DFT results

Formula & Space group & Case & experiment & Theory & Remark & Result \\
\hline
In5AlP4Sb2 & P3m1 & - & - & GAM & - & elastic modulus C44 24.31 GPa; VRH Poisson's ratio 0.258; calculated Vickers hardness (empirical relation) 4.086 GPa; polycrystalline P-wave velocity 4.229 km s⁻¹; transverse elastic wave velocity in the polycrystal 2.417 km s⁻¹; Debye temperature (elastic) 260.4 K \\
InAl5As3Sb3 & P3m1 & -1.5% biaxial strain in the (11-20) plane, other dimensions held & - & DFT (r2SCAN) & - & elastic strain energy 5.855 meV per atom; average in-plane stress (σ_xx + σ_yy)/2 (tensile > 0) -2.385 GPa \\
Na2TlInF6 & R3 & - & - & r²SCAN+D4 & doubtful & hole effective mass (harmonic mean over directions) 3.352 m₀ \\
PN2Cl5 & P1 & - & - & DD-RSH-CAM & - & calculated smallest direct gap 6.286 eV \\
RbAgSeTe2 & C2/c & - & - & MACE-MPA-0 (machine-learned potential) & without LO-TO splitting & highest-frequency Γ mode without LO–TO splitting 162 cm-1 \\
Pb3HgSe2Te2 & R-3m & - & - & GFN1-xTB (tight binding) & - & elastic modulus C44 79.13 GPa; VRH Poisson's ratio 0.301; polycrystalline P-wave velocity 3.841 km s⁻¹; transverse elastic wave velocity in the polycrystal 2.048 km s⁻¹; Debye temperature (elastic) 226.5 K \\
LaScTa2O8 & C2 & - & - & PET-MAD-S 1.6+D3(BJ) (machine-learned potential) & - & volume per atom 12.3 Å3/atom \\
YAgTe2 & P3m1 & - & - & PET-OMAD-S (machine-learned potential) & - & enthalpy of formation -0.88 eV per atom \\
Ba2CoAl & R3m & on the lattice of Ba2CoGa & - & DFT (r2SCAN) & - & lowest zone-center optical phonon frequency (negative if imaginary) 36.41 cm-1 \\
InN & F-43m & +0.8% biaxial strain in the (001) plane & InN (F-43m): highest zone-centre phonon = 457 cm⁻¹ (film, Raman scattering) & DFT (r2SCAN) & without LO-TO splitting & highest-frequency Γ mode without LO–TO splitting 457 cm-1 \\
ordered Mg0.4Zn0.6S0.6Te0.4 & R3m & - & - & r²SCAN+rVV10 & - & CBM effective mass 0.23 m₀ \\
KRhSe2 & P-3m1 & - & - & OFR2 & - & volume per atom 22.6 Å3/atom \\